LaNiI (space group P3̄m1, #164) (temperature: 300) was studied in Boltzmann equation in r2SCAN+rVV10, where its Tr(κL)/3 at 300 K from DFT (r2SCAN) and the Boltzmann transport equation equals 2.30 W m⁻¹ K⁻¹, its lattice thermal conductivity along the least conductive direction at 300 K (BTE, r2SCAN) equals 0.62 W m⁻¹ K⁻¹, its κL,max/κL,min (r2SCAN+vdW, 300 K) equals 5.03, its mean fractional phonon linewidth ⟨Γ/ω⟩ at T = 300 K from vdW-corrected r²SCAN equals 2.3 % and its relative coherence contribution to the lattice thermal conductivity at 300 K (BTE, r2SCAN) equals 3.00 %.
SrLaMgTaO₆ (space group P2₁, #4) (temperature: 300) was studied in Boltzmann equation in r2SCAN, where its Tr(κL)/3 at 300 K from DFT (r2SCAN) and the Boltzmann transport equation equals 3.80 W m⁻¹ K⁻¹, its lattice thermal conductivity along the least conductive direction at 300 K (r2SCAN) equals 3.68 W m⁻¹ K⁻¹, its r2SCAN anisotropy ratio (max/min) of the lattice thermal conductivity κL at 300 K equals 1.09, its average frequency-normalised phonon broadening at 300 K at the r2SCAN level equals 2.7 % and its relative coherence contribution to the lattice thermal conductivity at 300 K (BTE, r2SCAN) equals 12.41 %.
ZnGa₂GeN₄ (space group Pmn2₁, #31) (temperature: 300) was studied in Boltzmann equation in r2SCAN, where its Tr(κL)/3 at 300 K from DFT (r2SCAN) and the Boltzmann transport equation equals 91.04 W m⁻¹ K⁻¹, its lattice thermal conductivity along the least conductive direction at 300 K (BTE, r2SCAN) equals 88.91 W m⁻¹ K⁻¹, its lattice thermal conductivity anisotropy ratio κ_max/κ_min at 300 K (BTE, r2SCAN) equals 1.07, its ⟨Γ/ω⟩ (phonon BTE, r2SCAN, 300 K) equals 0.45 % and its relative coherence contribution to the lattice thermal conductivity at 300 K (BTE, r2SCAN) equals 0.25 %.
Cd₂SeS (space group I4̄2d, #122) (temperature: 300) was studied in Boltzmann equation in r2SCAN, where its Tr(κL)/3 at 300 K from DFT (r2SCAN) and the Boltzmann transport equation equals 7.74 W m⁻¹ K⁻¹, its lattice thermal conductivity along the least conductive direction at 300 K (r2SCAN) equals 7.73 W m⁻¹ K⁻¹, its r2SCAN anisotropy ratio (max/min) of the lattice thermal conductivity κL at 300 K equals 1, its average frequency-normalised phonon broadening at 300 K at the r2SCAN level equals 2.2 % and its relative coherence contribution to the lattice thermal conductivity at 300 K (BTE, r2SCAN) equals 1.68 %.
Ga₂GeS (space group I4̄2d, #122) (temperature: 300) was studied in Boltzmann equation in r2SCAN, where its Tr(κL)/3 at 300 K from DFT (r2SCAN) and the Boltzmann transport equation equals 9.30 W m⁻¹ K⁻¹, its lattice thermal conductivity along the least conductive direction at 300 K (BTE, r2SCAN) equals 9.30 W m⁻¹ K⁻¹, its lattice thermal conductivity anisotropy ratio κ_max/κ_min at 300 K (BTE, r2SCAN) equals 1.00, its ⟨Γ/ω⟩ (phonon BTE, r2SCAN, 300 K) equals 1.60 % and its relative coherence contribution to the lattice thermal conductivity at 300 K (BTE, r2SCAN) equals 2.17 %.
Within Boltzmann equation in r2SCAN, Ag₂CuSbS₄ (space group I4̄, #82) (temperature: 300) is found to have a Tr(κL)/3 at 300 K from DFT (r2SCAN) and the Boltzmann transport equation of 0.59 W m⁻¹ K⁻¹, a lattice thermal conductivity along the least conductive direction at 300 K (r2SCAN) of 0.56 W m⁻¹ K⁻¹, a r2SCAN anisotropy ratio (max/min) of the lattice thermal conductivity κL at 300 K of 1.07, an average frequency-normalised phonon broadening at 300 K at the r2SCAN level of 5.6 % and a relative coherence contribution to the lattice thermal conductivity at 300 K (BTE, r2SCAN) of 21.00 %.
Rb2ZrSi3O9 (space group P63/m) (temperature: 300) was studied in Boltzmann equation in r2SCAN, where its Tr(κL)/3 at 300 K from DFT (r2SCAN) and the Boltzmann transport equation equals 1.72 W m⁻¹ K⁻¹, its lattice thermal conductivity along the least conductive direction at 300 K (r2SCAN) equals 1.60 W m⁻¹ K⁻¹, its lattice thermal conductivity anisotropy ratio κ_max/κ_min at 300 K (BTE, r2SCAN) equals 1.24, its ⟨Γ/ω⟩ (phonon BTE, r2SCAN, 300 K) equals 3.32 % and its relative coherence contribution to the lattice thermal conductivity at 300 K (BTE, r2SCAN) equals 28.12 %.
Within Boltzmann equation in r2SCAN+rVV10, 1T-vanadium dichloride (space group P3̄m1, #164) (temperature: 300) (remark: without scattering by spins) is found to have a Tr(κL)/3 at 300 K from DFT (r2SCAN) and the Boltzmann transport equation of 11.75 W m⁻¹ K⁻¹, a lattice thermal conductivity along the least conductive direction at 300 K (BTE, r2SCAN) of 1.75 W m⁻¹ K⁻¹ and a κL,max/κL,min (r2SCAN+vdW, 300 K) of 9.6.
Ca₂BiF (space group Cmcm, #63) (temperature: 300) was studied in Boltzmann equation in r2SCAN, where its Tr(κL)/3 at 300 K from DFT (r2SCAN) and the Boltzmann transport equation equals 1.68 W m⁻¹ K⁻¹, its lattice thermal conductivity along the least conductive direction at 300 K (BTE, r2SCAN) equals 1.30 W m⁻¹ K⁻¹, its lattice thermal conductivity anisotropy ratio κ_max/κ_min at 300 K (BTE, r2SCAN) equals 1.61, its ⟨Γ/ω⟩ (phonon BTE, r2SCAN, 300 K) equals 5.30 % and its relative coherence contribution to the lattice thermal conductivity at 300 K (BTE, r2SCAN) equals 9.30 %.
MgGa₂GeN₄ (space group Pmn2₁, #31) (temperature: 300, grain: 20) was studied in Boltzmann equation in r2SCAN, where its Tr(κL)/3 at 300 K from DFT (r2SCAN) and the Boltzmann transport equation equals 92.21 W m⁻¹ K⁻¹, its lattice thermal conductivity along the least conductive direction at 300 K (BTE, r2SCAN) equals 87.38 W m⁻¹ K⁻¹, its lattice thermal conductivity anisotropy ratio κ_max/κ_min at 300 K (BTE, r2SCAN) equals 1.11, its ⟨Γ/ω⟩ (phonon BTE, r2SCAN, 300 K) equals 0.43 %, its relative coherence contribution to the lattice thermal conductivity at 300 K (BTE, r2SCAN) equals 0.18 % and its average lattice thermal conductivity at 300 K for a grain size of 20 nm (r2SCAN) equals 9.34 W m⁻¹ K⁻¹.
Within Boltzmann equation in r2SCAN, AgCu₂AsS₄ (space group Pmn2₁, #31) (temperature: 300) is found to have a Tr(κL)/3 at 300 K from DFT (r2SCAN) and the Boltzmann transport equation of 1.38 W m⁻¹ K⁻¹, a ⟨Γ/ω⟩ (phonon BTE, r2SCAN, 300 K) of 4.52 % and a relative coherence contribution to the lattice thermal conductivity at 300 K (BTE, r2SCAN) of 9.92 %.
Within Boltzmann equation in r2SCAN, TiGeO4 (space group Cmmm) (temperature: 300) is found to have a Tr(κL)/3 at 300 K from DFT (r2SCAN) and the Boltzmann transport equation of 18.99 W m⁻¹ K⁻¹, a lattice thermal conductivity along the least conductive direction at 300 K (BTE, r2SCAN) of 12.81 W m⁻¹ K⁻¹, a lattice thermal conductivity anisotropy ratio κ_max/κ_min at 300 K (BTE, r2SCAN) of 2.16, a ⟨Γ/ω⟩ (phonon BTE, r2SCAN, 300 K) of 2.34 % and a relative coherence contribution to the lattice thermal conductivity at 300 K (BTE, r2SCAN) of 2.55 %.
Within Boltzmann equation in r2SCAN+rVV10, InGeTe3 (space group R-3) (temperature: 300, grain: 20) (remark: relaxed again to a c axis 7% shorter than its try's) is found to have a Tr(κL)/3 at 300 K from DFT (r2SCAN) and the Boltzmann transport equation of 1.75 W m⁻¹ K⁻¹, a lattice thermal conductivity along the least conductive direction at 300 K (BTE, r2SCAN) of 0.72 W m⁻¹ K⁻¹, a lattice thermal conductivity anisotropy ratio κ_max/κ_min at 300 K (BTE, r2SCAN) of 3.15, a ⟨Γ/ω⟩ (phonon BTE, r2SCAN, 300 K) of 2.63 %, a relative coherence contribution to the lattice thermal conductivity at 300 K (BTE, r2SCAN) of 5.78 % and an average lattice thermal conductivity at 300 K for a grain size of 20 nm (r2SCAN) of 0.744 W m⁻¹ K⁻¹. In the lab, it shows a thermal conductivity of 1.083 W/(m K) (polycrystal, 300 K, less the electrons' part, total conductivity less the Wiedemann-Franz electronic part).
Within Boltzmann equation in r2SCAN+rVV10, AlGeTe₃ (space group R3̄, #148) (temperature: 300) is found to have a Tr(κL)/3 at 300 K from DFT (r2SCAN) and the Boltzmann transport equation of 3.83 W m⁻¹ K⁻¹, a lattice thermal conductivity along the least conductive direction at 300 K (BTE, r2SCAN) of 1.13 W m⁻¹ K⁻¹, a lattice thermal conductivity anisotropy ratio κ_max/κ_min at 300 K (BTE, r2SCAN) of 4.56, an average frequency-normalised phonon broadening at 300 K at the r2SCAN level of 2.2 % and a relative coherence contribution to the lattice thermal conductivity at 300 K (BTE, r2SCAN) of 3.21 %.
Within Boltzmann equation in r2SCAN, AgZn₂InS₄ (space group Pmn2₁, #31) (temperature: 300) is found to have a Tr(κL)/3 at 300 K from DFT (r2SCAN) and the Boltzmann transport equation of 3.81 W m⁻¹ K⁻¹, a lattice thermal conductivity along the least conductive direction at 300 K (BTE, r2SCAN) of 3.50 W m⁻¹ K⁻¹, a lattice thermal conductivity anisotropy ratio κ_max/κ_min at 300 K (BTE, r2SCAN) of 1.16, a ⟨Γ/ω⟩ (phonon BTE, r2SCAN, 300 K) of 1.55 % and a relative coherence contribution to the lattice thermal conductivity at 300 K (BTE, r2SCAN) of 2.93 %.
Within Boltzmann equation in r2SCAN, stannite Cu2CdSiTe4 (space group I-42m) (temperature: 300) is found to have a Tr(κL)/3 at 300 K from DFT (r2SCAN) and the Boltzmann transport equation of 4.90 W m⁻¹ K⁻¹, a lattice thermal conductivity along the least conductive direction at 300 K (BTE, r2SCAN) of 4.13 W m⁻¹ K⁻¹, a lattice thermal conductivity anisotropy ratio κ_max/κ_min at 300 K (BTE, r2SCAN) of 1.28 and a ⟨Γ/ω⟩ (phonon BTE, r2SCAN, 300 K) of 1.48 %.